Simulation summary

Q: What does WC give for a two-dimensional structure of chromium sulfide bromide (CrSBr) (uniaxially strained in-plane by -1.2%, normal to a shortest lattice vector)?
A: The largest spin moment on one atom is 3.238 μB.

Task: estimate the DFT-PBEsol result for NbPtS4 (P2/m, no. 10) (at 6 GPa).
Answer: density of states within about 0.2 eV of the Fermi level 0.632 states/eV per atom

Q: What does DFT-PBEsol give for MgCdSSe (R3m)?
A: The hole mass (harmonic mean over directions) is 0.392 m_e.

Q: What does PET-MAD-S 1.6 (machine-learned potential) give for NbAlN (P4/nmm)?
A: The volume is 13.2 Å³ per atom.

Q: What does DFT-PBE give for Ba2RuTiO6 (P4/mmm, no. 123)?
A: The volume is 13.1 Å³ per atom.

Q: What does DFT-PBE give for Ta3W4Ag (Pm) (at 10 GPa)?
A: The density of states within about 0.2 eV of the Fermi level is 0.687 states/eV per atom.

Task: estimate the DFT-PBE result for SnGe2O6 (C2, no. 5).
Answer: electron effective mass 0.41 electron masses

Task: estimate the DFT-PBE result for Hf3Nb (Pmm2) (on the lattice of Hf3Zr).
Answer: density of states within about 0.2 eV of the Fermi level 1.266 states/eV per atom and mean Fermi velocity 2.760 10⁵ m/s

Task: estimate the DFT-PBEsol result for Mg5CdO6 (C2/m, no. 12).
Answer: volume 10.0 Å³ per atom

Q: What does DFT-HSE06 give for rock-salt rubidium hydride (Fm-3m, no. 225) (-3% biaxial strain parallel to (001), zero out-of-plane strain)?
A: The theoretical smallest direct gap is 3.882 eV.
Experimentally, unstrained RbH (Fm-3m) has an optical gap of 4.91 eV (at an unstated temperature, by optical transmission).

Q: What does DFT-PBEsol give for MgGa2SiO6 (P-6m2)?
A: The volume is 10.0 Å³ per atom.

Q: What does TPSS give for HfCoPdSi2 (I-4m2, no. 119) (remark: doubtful: it includes the strain energy of another functional's geometry)?
A: The formation energy is -0.69 eV per atom.